Simulation summary

## rock-salt HfN [Fm-3m]
SOGGA11 results
speed of sound (shear waves, polycrystal): 3.697 km/s
Debye temperature Θ_D from the average sound velocity: 539.1 K
observed: Debye temperature = 421 K (calorimetric)

## CaTl2I4 [#12]
r2SCAN meta-GGA results
speed of sound (shear waves, polycrystal): 1.129 km/s
Debye temperature Θ_D from the average sound velocity: 107.0 K

## VNi6Ge6 [P6/mmm]
DFT (PBEsol) results
speed of sound (shear waves, polycrystal): 3.044 km/s
Debye temperature Θ_D from the average sound velocity: 434.2 K

## Cr7Ir [#123]
DFT (PBEsol) results
remark: doubtful
speed of sound (shear waves, polycrystal): 3.523 km/s
Debye temperature Θ_D from the average sound velocity: 515.6 K

## Na2YSbTe4 [P2/m]
DFT (PBEsol) results
speed of sound (shear waves, polycrystal): 1.878 km/s
Debye temperature Θ_D from the average sound velocity: 198.1 K

## Fe4Ir2GaGe [#115]
r2SCAN meta-GGA results
speed of sound (shear waves, polycrystal): 2.186 km/s
Debye temperature Θ_D from the average sound velocity: 312.6 K

## Pd3Ag [#65]
r2SCAN meta-GGA results
speed of sound (shear waves, polycrystal): 2.116 km/s
Debye temperature Θ_D from the average sound velocity: 284.5 K

## hcp Ni [P63/mmc]
DFT (PBEsol) results
speed of sound (shear waves, polycrystal): 3.078 km/s
Debye temperature Θ_D from the average sound velocity: 470.6 K
observed: Ni (Fm-3m): transverse speed of sound = 3 km/s (approximate); Ni (phase not stated): Debye temperature = 450 K (low-temperature limit, approximate)

## CsKCa2Sb2 [#99]
DFT (PBEsol) results
speed of sound (shear waves, polycrystal): 1.567 km/s
Debye temperature Θ_D from the average sound velocity: 152.3 K

## AgInSe2 [#227]
PET-MAD-S 1.6 (machine-learned potential) results
speed of sound (shear waves, polycrystal): 1.823 km/s
Debye temperature Θ_D from the average sound velocity: 216.2 K
observed: AgInSe2 (I-42d): transverse speed of sound = 1.51 km/s (by ultrasonic resonance interference, on a polycrystal); AgInSe2 (chalcopyrite, I-42d): Debye temperature = 138 K (single crystal)

## Rh7Co [#139]
r2SCAN meta-GGA results
speed of sound (shear waves, polycrystal): 3.589 km/s
Debye temperature Θ_D from the average sound velocity: 498.9 K

## GaAlP2 [#12]
r2SCAN meta-GGA results
speed of sound (shear waves, polycrystal): 4.084 km/s
Debye temperature Θ_D from the average sound velocity: 490.8 K

## ZrPdCuIn [#215]
PET-OMAD-S (machine-learned potential) results
speed of sound (shear waves, polycrystal): 2.130 km/s
Debye temperature Θ_D from the average sound velocity: 278.8 K

## NbO2 [#12]
DFT (PBEsol) results
speed of sound (shear waves, polycrystal): 2.993 km/s
Debye temperature Θ_D from the average sound velocity: 424.3 K
observed: NbO2 (low-temperature phase (distorted rutile), I41/a): Debye temperature = 596 K (from elastic constants); NbO2 (tetragonal, I41/a): transverse speed of sound = 4.041 km/s (296 K, Hill average from single-crystal constants, ultrasonic pulse)

## UNi2Si2 [#129]
DFT (PBEsol) results
speed of sound (shear waves, polycrystal): 2.695 km/s
Debye temperature Θ_D from the average sound velocity: 370.6 K

## SrCaPb2Te4 [Imma], Imma order with 62% unlike pairs
PET-OMat-S (machine-learned potential) results
speed of sound (shear waves, polycrystal): 1.821 km/s
Debye temperature Θ_D from the average sound velocity: 183.3 K

## B4NP2As [#25]
DFT (PBEsol) results
speed of sound (shear waves, polycrystal): 6.164 km/s
Debye temperature Θ_D from the average sound velocity: 923.7 K

## BeZnGe2N4 [#40]
PET-OMAD-S (machine-learned potential) results
speed of sound (shear waves, polycrystal): 4.488 km/s
Debye temperature Θ_D from the average sound velocity: 681.6 K

## Li2PbGeS3Se [#9]
PET-OMat-S (machine-learned potential) results
speed of sound (shear waves, polycrystal): 2.002 km/s
Debye temperature Θ_D from the average sound velocity: 233.7 K

## La2Rh4FeSb3 [#115], on the lattice of La2Rh4FeAs3
DFT (PBEsol) results
speed of sound (shear waves, polycrystal): 2.386 km/s
Debye temperature Θ_D from the average sound velocity: 307.8 K

## HfZrTi2Cr2Ru2 [#115]
r2SCAN meta-GGA results
remark: doubtful
speed of sound (shear waves, polycrystal): 2.939 km/s
Debye temperature Θ_D from the average sound velocity: 387.0 K

## TaIr3 [#59]
DFT (PBEsol) results
speed of sound (shear waves, polycrystal): 3.045 km/s
Debye temperature Θ_D from the average sound velocity: 411.4 K

## MoCu3RuNi3 [#8]
SevenNet-0 (machine-learned potential) results
speed of sound (shear waves, polycrystal): 2.267 km/s
Debye temperature Θ_D from the average sound velocity: 330.2 K

## FePbGe [#57]
MACE-MPA-0 (machine-learned potential) results
speed of sound (shear waves, polycrystal): 1.529 km/s
Debye temperature Θ_D from the average sound velocity: 191.6 K

## Ta2CrGe3C6 [#156], on the lattice of Ta2TiGe3C6
DFT (PBEsol) results
speed of sound (shear waves, polycrystal): 3.390 km/s
Debye temperature Θ_D from the average sound velocity: 480.0 K

## Mn2Rh3Ge [#194]
DFT (PBEsol) results
remark: not the ground state
speed of sound (shear waves, polycrystal): 2.528 km/s
Debye temperature Θ_D from the average sound velocity: 345.8 K

## Y3CoAg2 [#123]
DFT (PBEsol) results
speed of sound (shear waves, polycrystal): 2.127 km/s
Debye temperature Θ_D from the average sound velocity: 256.3 K

## Fe4Cd3Ge [#123]
DFT (PBEsol) results
speed of sound (shear waves, polycrystal): 2.417 km/s
Debye temperature Θ_D from the average sound velocity: 332.1 K

## Pb4SSe2Te [Imma], Imma order with 62% unlike pairs
PET-OMAD-S (machine-learned potential) results
speed of sound (shear waves, polycrystal): 1.655 km/s
Debye temperature Θ_D from the average sound velocity: 178.7 K

## Fe2Ni9Si [#123]
DFT (PBEsol) results
speed of sound (shear waves, polycrystal): 3.471 km/s
Debye temperature Θ_D from the average sound velocity: 526.4 K

## Fe2CrCSn [#123]
rVV10 results
remark: doubtful
speed of sound (shear waves, polycrystal): 3.360 km/s
Debye temperature Θ_D from the average sound velocity: 485.7 K

## Fe7Pd [#139]
DFT (PBEsol) results
speed of sound (shear waves, polycrystal): 3.028 km/s
Debye temperature Θ_D from the average sound velocity: 443.2 K